Simulation summary

compound  symmetry  system  experimental value  theory  remark  result
CuGaPCl  I212121  -  -  DFT-PBEsol  -  unit-cell edge length a 5.506 Å; unit cell dimension b 5.630 Å; c-axis lattice parameter 10.38 Å; ρ_calc 4.123 g/cm³; average nearest-neighbor distance 2.289 Å; shortest Cu–neighbor distance in the first coordination shell 2.200 Å
GeSi13  R3m  -1% biaxial strain in the (0001) plane  -  DFT-PBE  -  unit-cell edge length a 3.842 Å; c-axis lattice parameter 66.75 Å; ρ_calc 2.555 g/cm³; average nearest-neighbor distance 2.359 Å; shortest Si–neighbor distance in the first coordination shell 2.356 Å; longest Si bond length in the first coordination shell 2.420 Å
InGa4As2Sb3  I-4m2  +2.4% biaxial strain in the (001) plane  -  DFT-PBEsol  -  unit-cell edge length a 4.368 Å; c-axis lattice parameter 29.27 Å; ρ_calc 5.407 g/cm³; average nearest-neighbor distance 2.598 Å; shortest Ga–neighbor distance in the first coordination shell 2.543 Å; longest Ga bond length in the first coordination shell 2.649 Å
Rb3Na2Br5  I4/mmm  at 8 GPa  -  DFT-PBE  -  unit-cell edge length a 4.296 Å; c-axis lattice parameter 30.07 Å; ρ_calc 4.200 g/cm³; average nearest-neighbor distance 2.918 Å; shortest Na–neighbor distance in the first coordination shell 2.753 Å; longest Na bond length in the first coordination shell 3.046 Å
kesterite-type CZTSe  -  -1.2% biaxial strain in the (001) plane  unstrained Cu2ZnSnSe4 (tetragonal, I-4): a = 5.694 Å, density 5.68 g/cm³ (experimental)  DFT-PBEsol  -  unit-cell edge length a 5.598 Å; c-axis lattice parameter 11.50 Å; ρ_calc 5.778 g/cm³; average nearest-neighbor distance 2.416 Å; shortest Sn–neighbor distance in the first coordination shell 2.582 Å; longest Sn bond length in the first coordination shell 2.582 Å
KRbY2Cd2As4  Cm  -1.5% biaxial strain in the (001) plane  -  DFT-PBEsol  -  unit-cell edge length a 14.75 Å; unit cell dimension b 4.065 Å; c-axis lattice parameter 8.634 Å; ρ_calc 5.306 g/cm³; average nearest-neighbor distance 2.845 Å; shortest Rb–neighbor distance in the first coordination shell 3.334 Å
B2NP  Cmm2  at 4.5 GPa  -  PBE+D3(BJ)  -  unit-cell edge length a 2.807 Å; unit cell dimension b 6.386 Å; c-axis lattice parameter 4.998 Å; ρ_calc 2.469 g/cm³; average nearest-neighbor distance 1.550 Å; shortest P–neighbor distance in the first coordination shell 1.766 Å
Mo3VS7Se  P3m1  -0.5% biaxial strain in the (0001) plane  -  rev-vdW-DF2  -  unit-cell edge length a 3.168 Å; c-axis lattice parameter 24.62 Å; ρ_calc 4.984 g/cm³; average nearest-neighbor distance 2.403 Å; shortest Se–neighbor distance in the first coordination shell 2.524 Å; longest Se bond length in the first coordination shell 2.524 Å
indium(III) oxide  Pbcn  +1% biaxial strain in the (001) plane  In2O3 (Pbcn): a = 7.929, b = 5.482, c = 5.59 Å (powder, on the paper's own axes); unstrained In2O3 (phase not stated): density 7.179 g/cm³ (cubic)  DFT (r2SCAN)  -  unit-cell edge length a 8.071 Å; unit cell dimension b 5.582 Å; c-axis lattice parameter 5.572 Å; ρ_calc 7.345 g/cm³; average nearest-neighbor distance 2.150 Å; shortest In–neighbor distance in the first coordination shell 2.139 Å
Li4CoZnIn2  R3m  -  -  DFT-PBEsol  -  unit-cell edge length a 4.401 Å; c-axis lattice parameter 21.75 Å; ρ_calc 5.214 g/cm³; average nearest-neighbor distance 2.639 Å; shortest In–neighbor distance in the first coordination shell 2.595 Å; longest In bond length in the first coordination shell 3.204 Å
Co6TiSiGe5  P6mm  -1.5% uniaxial strain along [0001]  -  DFT-PBEsol  -  unit-cell edge length a 4.948 Å; c-axis lattice parameter 7.502 Å; ρ_calc 8.277 g/cm³; average nearest-neighbor distance 2.383 Å; shortest Si–neighbor distance in the first coordination shell 2.482 Å; longest Si bond length in the first coordination shell 2.544 Å
InGaSTe  Pm  +0.8% biaxial strain in the (001) plane  -  DFT-PBE  -  unit-cell edge length a 6.159 Å; unit cell dimension b 4.126 Å; c-axis lattice parameter 9.863 Å; ρ_calc 4.562 g/cm³; average nearest-neighbor distance 2.554 Å; shortest Ga–neighbor distance in the first coordination shell 2.387 Å
Ti2TaC2Si  P63mc  +1.5% biaxial strain in the (0001) plane  -  DFT-PBE  -  unit-cell edge length a 3.139 Å; c-axis lattice parameter 17.61 Å; ρ_calc 7.264 g/cm³; average nearest-neighbor distance 2.244 Å; shortest Ti–neighbor distance in the first coordination shell 2.121 Å; longest Ti bond length in the first coordination shell 2.215 Å
Cd2MnSn2  Imma  -  -  DFT-PBE  -  unit-cell edge length a 4.513 Å; unit cell dimension b 4.540 Å; c-axis lattice parameter 23.35 Å
vanadium nitride  P63/mmc  -  VN (phase not stated): density 6.13 g/cm³ (cubic)  DFT-PBE  -  unit-cell edge length a 2.751 Å; c-axis lattice parameter 10.59 Å; ρ_calc 6.215 g/cm³; average nearest-neighbor distance 2.064 Å; shortest V–neighbor distance in the first coordination shell 2.060 Å; longest V bond length in the first coordination shell 2.076 Å
FeSb2S4  Pnma  -  a = 11.401, b = 3.758, c = 14.148 Å (diffraction, on the paper's own axes), density 4.64 g/cm³ (berthierite)  DFT-PBEsol  doubtful  unit-cell edge length a 11.00 Å; unit cell dimension b 3.592 Å; c-axis lattice parameter 13.39 Å; ρ_calc 5.365 g/cm³; average nearest-neighbor distance 2.329 Å; shortest Fe–neighbor distance in the first coordination shell 2.177 Å